Computed values

PON [Pca21] by r2SCAN+rVV10 → calculated band gap 5.07 eV
CoAu3Cl6 [C2/m] by DD-r2SCANH with spin-orbit coupling → calculated band gap 1.94 eV
tetragonal Cs3Ca2Cl7 [I4/mmm, tetragonal] by DD-r2SCANH with spin-orbit coupling → calculated band gap 8.59 eV
CsV2O5 [Pmmn] by DFT-r2SCAN → calculated band gap 0.54 eV
chalcopyrite-type CuPN2 by DFT-HSE06 → calculated band gap 3.29 eV
trigonal CuScS2 [P-3m1, trigonal] by DFT-HSE06 → calculated band gap 1.21 eV [experimental value: CuScS2 (P3m1): band gap = 2.05 eV (powder, diffuse reflection spectroscopy)]
monoclinic Tl3YF6 [P2_1/c, monoclinic] by DFT-r2SCAN → calculated band gap 4.41 eV
hexagonal NbVN2 [P-6m2, hexagonal] by DFT-r2SCAN → calculated band gap 0.00 eV
FeOF [Cm] by r2SCAN+U → calculated band gap 2.52 eV
cubic Lu7AlC2 [Fm-3m, cubic] by DFT-r2SCAN → calculated band gap 0.00 eV
orthorhombic KNaO [Fddd, orthorhombic] by DFT-HSE06 → calculated band gap 3.14 eV
tetragonal PbMgBr4 [I4_1/a, tetragonal] by DFT-HSE06 → calculated band gap 4.57 eV
tetragonal NiPtS2 [P4_2/m, tetragonal] by DFT-HSE06 → calculated band gap 1.02 eV
tetragonal YRu2As2 [I4/mmm, tetragonal] by DFT-r2SCAN → calculated band gap 0.00 eV
tetragonal KH4F5 [I4_1/a, tetragonal] by r2SCAN+rVV10 → calculated band gap 8.42 eV
cubic Sr2ScNbO6 [Fm-3m, cubic] by DFT-r2SCAN → calculated band gap 3.27 eV
orthorhombic Rb3ZrF7 [Fmm2, orthorhombic], treated as non-magnetic by PBE0 → calculated band gap 8.22 eV
orthorhombic AsO2 [Pnma, orthorhombic] by r2SCANh → calculated band gap 5.47 eV
triclinic NiCoF6 [P-1, triclinic] by r2SCAN+U → calculated band gap 1.23 eV
monoclinic Rb2Au2P2Se6 [C2/m, monoclinic] by DFT-HSE06 → calculated band gap 1.86 eV [experimental value: band gap = 1.95 eV (powder, 295 K, diffuse reflectance absorption edge)]
monoclinic Pb3(PO4)2 by r2SCANh → calculated band gap 4.82 eV
Sr2Bi2Ti2OF2 [I4/mmm] by DFT-r2SCAN → calculated band gap 0.00 eV
trigonal LiSrH3 [P-3m1, trigonal] by DD-r2SCANH with spin-orbit coupling → calculated band gap 4.00 eV
orthorhombic B2O3 [Fmm2, orthorhombic] by DFT-HSE06 → calculated band gap 7.19 eV [experimental value: B2O3 (α, hexagonal, P3121): band gap = 9.0 eV]